## Sr2LaY2Se4I2 (space group P-3m1)
r2SCAN+rVV10, for the best-conducting or the mean polarisation results
energy of the lowest plasmon for the best-conducting or the mean polarisation: 1.81 eV

## Zn2Ti3O8 (space group P31c)
r2SCANh results
calculated least direct gap: 3.81 eV
density: 4.73 g/cm³
energy above competing phases: 43 meV/atom
experimental value: ZnTi1.5O4 (alloy, spinel, Fd-3m): density = 4.52 g/cm³ (X-ray density)

## Cu6Zn6Al(112) surface (space group I4/mmm)
r²SCAN results
surface energy: 1.36 J/m²

## Lu2Ta3N4 (space group P63/mmc)
r²SCAN results
shear modulus: 104 GPa
Young's modulus: 275 GPa

## ScVC2 (space group Pnma)
r²SCAN results
shear modulus: 117 GPa
Young's modulus: 295 GPa

## MgTe (space group P42/mnm)
r2SCAN+rVV10 results
volume: 34.8 Å³ per atom
experimental value: MgTe (P63mc): volume = 33.00 Å³/atom (diffraction)

## half-Heusler MgCuSn
r²SCAN results
energy of formation: -0.19 eV per atom

## GaAl6Sb7 (space group R3m)
r²SCAN results
net moment: 0.00 μB per atom

## zinc-blende AlP (space group F-43m)
G0W0 from r2SCAN results
calculated least direct gap by G0W0 with spin-orbit coupling: 4.50 eV
calculated excess of the least direct gap over the band gap by G0W0 with spin-orbit coupling: 1.86 eV

## WTe2O7 (space group Pmn21)
r2SCAN+D4 results
bulk modulus: 29 GPa

## MnAl2O4 spinel (space group Fd-3m)
r2SCAN+U results
largest atomic moment: 4.01 μB
magnetisation: 0.00 T
lead of parallel spins over the best other order: -28 meV per magnetic atom
experimental value: ordered moment = 3.58 μB (spinel, for Mn, 4.2 K, tetrahedral site, inversion 0.042, not corrected for inversion, neutron diffraction)

## ScZr3N4 (space group Pm-3m)
r²SCAN results
calculated band gap: 0.00 eV

## B4O3N2 (space group P2_1/m)
r2SCAN+rVV10 results
net moment: 0.00 μB per atom

## HfSBr (space group R3m)
r2SCAN+rVV10 results
width of the clear window above the lowest plasmon: 1.03 eV
width of the hyperbolic range of photon energy: 0.33 eV
chroma C*: 5
lightness L*: 59
redness a*: -3
yellowness b*: -4

## ScHfB4 (space group C2/m)
GGA-PBEsol results
net moment: 0.00 μB per atom

## TlLa2I2(0001) surface (space group P-3m1)
r2SCAN+rVV10 results
work function: 4.08 eV

## BaNiC2 (space group P4_1), temperature: 300
derived from AMSET without the carriers' screening of phonons (r2SCAN's bands fitted to HSE06's, with spin-orbit coupling), and from the phonons' Boltzmann equation (r2SCAN+rVV10) results
peak figure of merit with electrons at 600 K for the lattice scaled from 300 K: 0.41

## CsGe2Br5(1-11) surface (space group P1)
r2SCAN+rVV10 results
surface energy: 0.24 J/m²

## TaRuBi (space group F-43m)
r2SCAN+rVV10 results
calculated band gap: 0.91 eV

## Tl2SeO3 (space group P-3m1)
r2SCAN+rVV10 results
remark: with spin-orbit coupling
energy above competing phases: 51 meV/atom

## CdAl30SiSb32 (space group P-42m)
r2SCAN+rVV10 results
bulk modulus: 56 GPa

## K5V10O27F (space group Pm), gap: HSE06, wavelength: 589, thickness: 500
r2SCAN with independent particles and HSE06's gap, where absorption reaches 1 per μm results
photon energy at which absorption reaches 1 per μm: 3.49 eV

## CsHf2Zr4As3Te6 (space group C2/m)
r²SCAN results
density: 5.91 g/cm³
energy above competing phases: -17 meV/atom
cohesive energy: 4.87 eV/atom
states at Fermi level: 0.38 per eV per atom

## MgCd3Sb8 (space group C222), temperature: 300
r2SCAN+rVV10 results
lattice thermal conductivity in its best direction at 300 K by the Boltzmann equation in r2SCAN: 1.91 W/(m K)
mean lattice thermal conductivity with one isotope of each element at 300 K by the Boltzmann equation in r2SCAN: 1.47 W/(m K)
share of the heat-carrying phonons' scattering that is by four-phonon collisions at 300 K by the Boltzmann equation in r2SCAN: 13.2 %
free path beyond which half of the heat is carried at 300 K by the Boltzmann equation in r2SCAN: 56.3 nm
lattice thermal conductivity along a at 300 K by the Boltzmann equation in r2SCAN: 1.14 W/(m K)
lattice thermal conductivity along b at 300 K by the Boltzmann equation in r2SCAN: 1.33 W/(m K)

## LiCaCuGeS4 (space group Pc)
r²SCAN results
hydrostatic piezoelectric coefficient: 5.3 pC/N
largest piezoelectric shear coefficient: 39.8 pC/N
largest coupling of a shear thickness vibration: 19.7 %
sensing figure of a clamped film: 10.8 GV/m

## Y2O3 (space group R-3c)
HSE06 results
calculated least direct gap: 6.16 eV
experimental value: Y2O3 (Ia-3): band gap = 5.5 eV

## Na5Cr3O6 (space group R-3m), wavelength: 633, thickness: 10
r2SCAN, for the best-conducting or the mean polarisation results
energy of the lowest plasmon for the best-conducting or the mean polarisation: 1.96 eV
photon energy at which transitions between bands give an ε2 of 1 for the best-conducting or the mean polarisation: 0.58 eV

## TlBiTe2 (space group R-3m)
HSE06 results
calculated least direct gap: 0.67 eV

## Be2Mn2Al3Rh5Se16(100) surface (space group P2)
r²SCAN results
remark: may be polar
surface energy: 0.77 J/m²

## SiSe (space group Cmc21), (010) surface
r2SCAN+D4 results
surface energy: 0.23 J/m²

## CoB(211) surface (space group Pnma), non-spin-polarized
r²SCAN results
work function: 5.09 eV

## Mg3Al8Si3P14 (space group Pm)
r²SCAN results
electronic permittivity by r2SCAN: 7.57